DFT results

When wolframite-type MoNiO4 in #13 is calculated with r2SCAN meta-GGA (remark: not the ground state), the largest spin moment on one atom is 1.649 μB. Experimentally, MoNiO4 (C2/m) has an ordered moment of 1.45 μB (for Ni, 1.5 K, neutron powder diffraction).